First-principles data

crystal; symmetry; system; observed; functional; remark; result
K2Ga3; I4/mmm, No. 139; neutral missing gallium atom (V_Ga) (4-fold site), 30-atom cell; -; MS2; -; "computed largest energy gap near the Fermi level 0.234 eV; computed gap between the highest occupied and lowest unoccupied levels 0.000 eV"
InGaN2; Cm; (010) surface, 5.0 Å film; In0.5Ga0.5N (alloy, wurtzite, P63mc): band gap 1.75 eV (film, 295 K, optical absorption); HSE06@PBE; -; computed bandgap energy 1.7 eV
AgNiIn; I4mm; (100) surface, 6.3 Å film; -; RPBE; -; density of states within about 0.2 eV of the Fermi energy 0.693 states/eV per atom
beta-lithium nitride; -; neutral lithium-on-nitrogen antisite (Li_N), 24-atom cell; -; PBEsol; -; "average outward displacement of the defect's nearest neighbors 0.166 angstrom; maximum displacement of a host atom from its unrelaxed position 0.180 angstrom"
AlGaO3; R32; -; -; PBEsol+D3(BJ); doubtful: it includes the strain energy of another functional's geometry; E_form -2.5 eV/atom
BaTeS2; P-421m; (100) surface, 14.4 Å film; -; PBE; -; valence band maximum below the vacuum level 5.2 eV
sudovikovite (platinum diselenide); -; two-dimensional structure, 2 layers; PtSe2 (1T monolayer, P-3m1): band gap 1.79 eV (monolayer, film, scanning tunneling spectroscopy); rev-vdW-DF2; -; computed bandgap energy 0.2 eV
Cu2InAlO4; R-3m, No. 166; cadmium at the indium position (Cd_In), 1 in 4; -; PBE; -; "computed largest energy gap near the Fermi level 0.974 eV; computed gap between the highest occupied and lowest unoccupied levels 0.000 eV"
Ga2Al4PAs5; P3m1; neutral Ga-on-As antisite (site 4 of 5), 36-atom cell; -; PBEsol; doubtful; "net spin magnetization integrated over the cell 0.121 μB; largest local magnetic moment (spin contribution) 0.017 μB"
Mo2S3Se; P-3m1, No. 164; chlorine at the selenium position (Cl_Se), 1 in 6; -; LDA; doubtful; "net spin magnetization integrated over the cell 0.001 μB; largest local magnetic moment (spin contribution) 0.000 μB"
CoNiGeSi; -; (001) surface slab, about 9 Å thick (on the ordered crystal's own axes), with Ru for the outermost Co; -; PBEsol; -; density of states within about 0.2 eV of the Fermi energy 0.412 states/eV per atom
SnGe2Si3N8; Pm, No. 6; bismuth at the silicon position (Bi_Si) (site 1 of 3), 1 in 6; -; optB86b-vdW; doubtful; "net spin magnetization integrated over the cell 0.499 μB; largest local magnetic moment (spin contribution) 0.088 μB"
CdHgSSe; R3m, No. 160; antimony at the mercury position (Sb_Hg), under -3% of biaxial strain in the (0001) plane (on the ordered crystal's own axes), 1 in 7; -; PBEsol; -; "unit-cell parameter a 4.110 angstrom; c 21.83 angstrom; average bond length at the dopant site (4 nearest neighbors) 2.670 angstrom; volume change per atom 2.466 %"
Si3C2Ge; C2221, No. 20; (110) face, 9.1 Å film; -; PBEsol; -; surface energy per unit area 1.4 J/m2
L12 Pd3Sn; Pm-3m, No. 221; -; a = 3.967 Å (diffraction); r2SCAN; -; unit-cell parameter a 4.008 angstrom
Cd3HgSe4; Pm; -; -; PBE; -; V/N 30 Å³/atom
YSc4N5; R-3m, No. 166; carbon at the nitrogen position (C_N) (site 2 of 3), 6.67% C; -; PBEsol; -; "unit-cell parameter a 3.228 angstrom; c 39.49 angstrom; average bond length at the dopant site (6 nearest neighbors) 2.286 angstrom; volume change per atom 0.776 %"
CdI2-type hafnium diselenide; -; two-dimensional structure, 2 layers; -; PBEsol; -; directionally averaged hole effective mass (harmonic mean) 0.173 m_e
TiW; Cmmm, No. 65; hafnium at the titanium position (Hf_Ti), 25% Hf; -; SCAN; -; density of states within about 0.4 eV of the Fermi energy 1.159 states/eV per atom
TaNbC2; P3m1, No. 156; neutral missing tantalum atom (V_Ta), 36-atom cell, from the pure elements; -; PBEsol; -; ΔE_f 4.5 eV
GeSi7; R3m, No. 160; cobalt at the silicon position (Co_Si) (site 7 of 7), 1 in 28; -; PBEsol; doubtful: the moment doesn't fit the electron count, so bands are partly filled on this k-mesh; computed gap between the highest occupied and lowest unoccupied levels 0.000 eV
wurtzite HgTe; P63mc; (10-10) surface, 12.0 Å film; bulk HgTe (zincblende, F-43m): band gap 0.0 eV (298 K, zero-gap, direct); HSE03; -; computed bandgap energy 0.8 eV
InGaAs2; P3m1; neutral As interstitial, 36-atom cell, from the pure elements; -; LDA; doubtful: it includes the strain energy of another functional's geometry; ΔE_f 1.9 eV
In6AlAs7; P1, No. 1; gallium at the indium position (Ga_In) (site 2 of 6), 1 in 12; -; r2SCAN; -; "unit-cell parameter a 4.253 angstrom; lattice constant b 9.499 angstrom; c 10.40 angstrom; average bond length at the dopant site (4 nearest neighbors) 2.488 angstrom; volume change per atom -1.565 %"